DFT results

- hexagonal HfFe₆Ge₄Si₂ (P6/mmm): DFT-PBEsol (remark: doubtful) unit-cell edge length a 4.920 Å, lattice parameter c 7.872 Å, ρ 8.656 g cm⁻³, average nearest-neighbour interatomic distance 2.437 Å
- tetragonal Fe₂TeS₆ (P4₂/mnm), pressure: 15 GPa: DFT (r2SCAN) unit-cell edge length a 5.217 Å, lattice parameter c 10.69 Å, ρ 4.926 g cm⁻³, average nearest-neighbour interatomic distance 2.220 Å, minimum first-shell coordination distance d_min of S 2.188 Å, largest S–ligand distance in the first coordination shell 2.504 Å
- Ca2MoO5 (C2), -1.5% biaxial strain in the (001) plane: hybrid DFT (HSE06) unit-cell edge length a 10.33 Å, unit-cell parameter b 4.291 Å, lattice parameter c 6.460 Å, ρ 3.574 g cm⁻³, average nearest-neighbour interatomic distance 1.945 Å, minimum first-shell coordination distance d_min of Ca 2.277 Å
- orthorhombic gadolinium aluminum germanide Gd₃Al₂Ge₂ (Cmcm): PBE+U unit-cell edge length a 4.188 Å, unit-cell parameter b 11.02 Å, lattice parameter c 14.04 Å
- Ti2GaC MAX phase (P63/mmc): DFT (r2SCAN) unit-cell edge length a 3.071 Å, lattice parameter c 13.36 Å, ρ 5.401 g cm⁻³, average nearest-neighbour interatomic distance 2.288 Å, minimum first-shell coordination distance d_min of C 2.110 Å, largest C–ligand distance in the first coordination shell 2.110 Å; vs lab value: a = 3.07, c = 13.52 Å (MAX phase)
- monoclinic ordered NbSe₀.₅S₀.₅ (Cm), biaxial ε∥ = +1%, (001) plane: DFT (r2SCAN) unit-cell edge length a 6.793 Å, unit-cell parameter b 6.875 Å, lattice parameter c 12.12 Å, ρ 7.255 g cm⁻³, average nearest-neighbour interatomic distance 2.554 Å, minimum first-shell coordination distance d_min of Se 2.568 Å
- cubic Fe-Co compound FeCo₇ (Fm3̄m): DFT (r2SCAN) unit-cell edge length a 7.046 Å, ρ 8.892 g cm⁻³, average nearest-neighbour interatomic distance 2.491 Å, shortest interatomic distance involving Co 2.491 Å
- C10H6B2F4N4 (C2/m), at 2 GPa: r2SCAN+D3(BJ) unit-cell edge length a 10.63 Å, unit-cell parameter b 9.147 Å, lattice parameter c 5.144 Å, ρ 1.915 g cm⁻³, average nearest-neighbour interatomic distance 1.218 Å, minimum first-shell coordination distance d_min of H 1.062 Å; vs lab value: C10H6B2F4N4 (C2/m): a = 10.974, b = 9.604, c = 5.526 Å (295 K, X-ray diffraction, on the paper's own axes)
- triclinic C₃₀H₁₂O₄ (P1̄), pressure: 4 GPa: HSE06+D3 unit-cell edge length a 8.538 Å, unit-cell parameter b 9.061 Å, lattice parameter c 11.30 Å, ρ 1.909 g cm⁻³, average nearest-neighbour interatomic distance 1.208 Å, minimum first-shell coordination distance d_min of H 1.073 Å; vs lab value: C30H12O4 (P-1): a = 8.91, b = 9.404, c = 11.968 Å (single crystal, 100 K, synchrotron single-crystal X-ray diffraction, on the paper's own axes)
- orthorhombic C₄H₃F₂N (Pbca), pressure: 3 GPa: r2SCAN+D3(BJ) unit-cell edge length a 5.327 Å, unit-cell parameter b 10.61 Å, lattice parameter c 12.24 Å, ρ 1.979 g cm⁻³, average nearest-neighbour interatomic distance 1.167 Å; vs lab value: C4H3F2N (Pbca): a = 5.551, b = 11.017, c = 13.597 Å (120 K, diffraction, on the paper's own axes)
- CS2 (Pnma), at 1.5 GPa: r2SCAN+D3(BJ) unit-cell edge length a 8.128 Å, unit-cell parameter b 6.135 Å, lattice parameter c 5.414 Å, ρ 1.873 g cm⁻³, average nearest-neighbour interatomic distance 1.550 Å, shortest interatomic distance involving C 1.550 Å; vs lab value: CS2 (Cmce) at ambient pressure: density 1.554 g/cm³
- tetragonal Hf₂Ti₃CN₄ (I4mm), biaxial ε∥ = -2%, (110) plane: DFT-PBEsol unit-cell edge length a 3.066 Å, lattice parameter c 21.40 Å, ρ 9.393 g cm⁻³, average nearest-neighbour interatomic distance 2.075 Å, minimum first-shell coordination distance d_min of C 2.053 Å, largest C–ligand distance in the first coordination shell 2.198 Å
- triclinic C₃H₇PO₂ (P1̄), pressure: 1 GPa: HSE06+D3 unit-cell edge length a 5.583 Å, unit-cell parameter b 6.496 Å, lattice parameter c 7.603 Å, ρ 1.404 g cm⁻³, average nearest-neighbour interatomic distance 1.201 Å, minimum first-shell coordination distance d_min of H 1.088 Å
- rhombohedral Eu-Ca compound EuCa₆ (R3̄), biaxial ε∥ = +2.4%, (0001) plane: DFT-PBEsol unit-cell edge length a 16.52 Å, lattice parameter c 3.699 Å, ρ 2.237 g cm⁻³, average nearest-neighbour interatomic distance 3.699 Å, minimum first-shell coordination distance d_min of Eu 3.699 Å, largest Eu–ligand distance in the first coordination shell 3.808 Å
- monoclinic Co₃NiSe₄S₄ (C2/m): r2SCAN+rVV10 unit-cell edge length a 9.874 Å, unit-cell parameter b 6.752 Å, lattice parameter c 7.623 Å, ρ 5.722 g cm⁻³, average nearest-neighbour interatomic distance 2.268 Å, β (conventional cell) 129.1 deg
- tetragonal Co-V-Al compound CoVAl (I4mm): DFT-PBEsol unit-cell edge length a 2.751 Å, lattice parameter c 9.682 Å, ρ 6.201 g cm⁻³, average nearest-neighbour interatomic distance 2.457 Å